First-principles data

formula  symmetry  case  theory  remark  result  experiment
Mg3As2  Pn-3m  -  PW91  -  mh* (harmonic average over directions) 0.504 mₑ  -
trigonal Ni₂AuIn₂ intermetallic  P3m1  -  MACE-MPA-0 (machine-learned potential)  -  ΔEf -0.2 eV atom⁻¹  -
trigonal tantalum vanadium carbide (TaVC)  P3m1  (112̄0) facet, 7.5 Å film  DFT (PBE)  doubtful: it includes the strain energy of another functional's geometry  surface energy γ 3.3 J m-2  -
monoclinic Sn₂Si₆Ge₅C₃  C2  -  DFT (PBEsol)  doubtful: it includes the strain energy of another functional's geometry  mixing energy relative to SnSi₃Ge₄ and SnSi₃C₄ in the Amm2 structure 373.4 meV atom⁻¹  -
orthorhombic Cd₄STe₂Se  Pmm2  -  PBEsol+D3  -  mh* (harmonic average over directions) 0.134 mₑ  -
rhombohedral Ti₂CN  R3̄m  substitutional F on the N site (F_N), 1 in 7  r2SCAN meta-GGA  -  density of states within about 0.4 eV of the Fermi energy 0.320 states/eV per atom  -
trigonal Si₂CGe(112̄0) surface  P3m1  8.5 Å film  DFT (PBE)  -  work function φ 4.3 eV  -
hexagonal Al₄P₂S₃  P6̄m2  -  PBE+D3  -  ΔEf -0.5 eV atom⁻¹  -
orthorhombic tantalum iridium silicide (TaIrSi)  Pnma  substitutional Ga on the Si site (Ga_Si), 25% Ga  r2SCAN meta-GGA  -  lattice constant a 6.411 angstrom; lattice parameter b 3.816 angstrom; c 7.321 angstrom; average distance from the impurity site to the 9 nearest atoms 2.622 angstrom; relative change in volume per atom 1.380 %  -
WZ AlAs  -  substitutional Si on the Al site (Si_Al), 4.17% Si  HSE06 hybrid DFT  -  calculated largest Eg near the Fermi energy 1.631 eV; calculated ε(lowest unoccupied) − ε(highest occupied) 0.055 eV; net spin magnetisation per cell 1 μB; maximum local spin moment 0.105 μB  undoped AlAs (F-43m): band gap 2.16 eV
orthorhombic Pd₂GeSi(100) surface  Pmn2₁  3.4 Å film  r2SCAN meta-GGA  -  calculated bandgap energy 0.0 eV  -
rhombohedral SnSiGe₂  R3m  -  DFT (PBE)  -  volume 26 Å^3/atom  -
Ga3PAsSb  P3m1  (11-20) surface, 4.0 Å film  r2SCAN meta-GGA  -  E_vac − E_CBM 3.6 eV  -
monoclinic NaSbO₂  C2/c  -  DFT (PBEsol)  -  volume 15 Å^3/atom  -
orthorhombic cesium lanthanum silicide (CsLaSi₄)  C222₁  (110) facet, 6.7 Å film  DFT (PBEsol)  -  average nearest-neighbor distance ⟨dNN⟩ 2.694 angstrom; film thickness (nucleus to nucleus) 6.557 angstrom; minimum atomic pair distance r_min 2.367 angstrom  -
hexagonal Mg₂Ag₃In₃ intermetallic  P6̄m2  neutral antisite Ag on the Mg sublattice (Ag_Mg) (site 2 of 2), 24-atom cell  DFT (PBE)  doubtful  density of states within about 0.4 eV of the Fermi energy 0.322 states/eV per atom  -
hexagonal CdTe(101̄0) surface  -  12.1 Å film  DFT (PBE)  -  average nearest-neighbor distance ⟨dNN⟩ 2.804 angstrom; film thickness (nucleus to nucleus) 9.946 angstrom; minimum atomic pair distance r_min 2.732 angstrom  -
monoclinic scandium tantalum lead germanide (ScTaPb₃Ge)  C2  -  DFT (PBE)  -  volumetric mass density 10.96 g/cm3; average nearest-neighbor distance ⟨dNN⟩ 2.934 angstrom; lattice constant a 5.840 angstrom; lattice parameter b 9.749 angstrom; c 5.601 angstrom; conventional unit-cell parameter β 119.0 degrees  -
Hf3S4Se2  C2/m  sheet, 1 layer  HSE06@PBE  -  E_vac − E_CBM 4.7 eV  -
monoclinic SnSiO₄  C2  -  DFT (PBE)  doubtful  mh* (harmonic average over directions) 4.746 mₑ  -
chalcopyrite CdSnP2  I-42d  (110) surface, 8.3 Å film  WC  -  ionization potential 5.3 eV  -
tetragonal tin silicide (SnSi₂)  I4̄m2  (100) facet, 4.1 Å film, hydrogen-capped  DFT-LDA  doubtful: it includes the strain energy of another functional's geometry  excess energy per unit surface area vs. the bulk and free H₂ molecules 0.106 J m-2  -
rock-salt TaC  Fm3̄m  -  DFT (PBE)  -  lattice constant a 4.478 angstrom  a = 4.45 Å
BaPbH6  R-3m  (11-20) surface, 7.2 Å film  WC  doubtful: it includes the strain energy of another functional's geometry  surface energy γ 0.3 J m-2  -
LiNbO3-type MgSiO₃(112̄0) surface  -  9.8 Å film  PET-OMat-S (machine-learned potential)  -  surface energy γ 1.0 J m-2  -
tetragonal copper gallium aluminum sulfide (Cu₂GaAlS₄)  I4̄  neutral Al vacancy defect (Vac_Al), 32-atom cell, from the pure elements  MACE-MPA-0+D3(BJ) (machine-learned potential)  -  defect formation energy 3.9 eV  -
monoclinic Hf₄Zr₂C₃N₃  Cm  -  DFT (PBE)  -  density of states within about 0.4 eV of the Fermi energy 0.234 states/eV per atom  -
monoclinic Hf₂SSe₂Te  Pm  atomically thin sheet, 1 layer  rev-vdW-DF2  doubtful  work function φ 5.0 eV  -
cubic molybdenum cobalt silicide (MoCoSi)  F4̄3m  (110) facet, 5.9 Å film  r2SCAN meta-GGA  -  work function φ 4.8 eV  -
monoclinic TiSn₂S₄Se₂  C2/m  atomically thin sheet, 1 layer  PBE+D3(BJ)  -  average nearest-neighbor distance ⟨dNN⟩ 2.535 angstrom; vertical distance between the top and bottom atoms 3.212 angstrom; lattice constant a 3.597 angstrom; lattice parameter b 19.05 angstrom  -
hexagonal NbSSe  P6₃mc  atomically thin sheet, 3 layers  PBE+D3(BJ)  -  energy of cleavage 0.6 J m-2  -
tetragonal AlB₂N₃(100) surface  I4̄m2  5.4 Å film  DFT (PBEsol)  -  surface energy γ 0.9 J m-2  -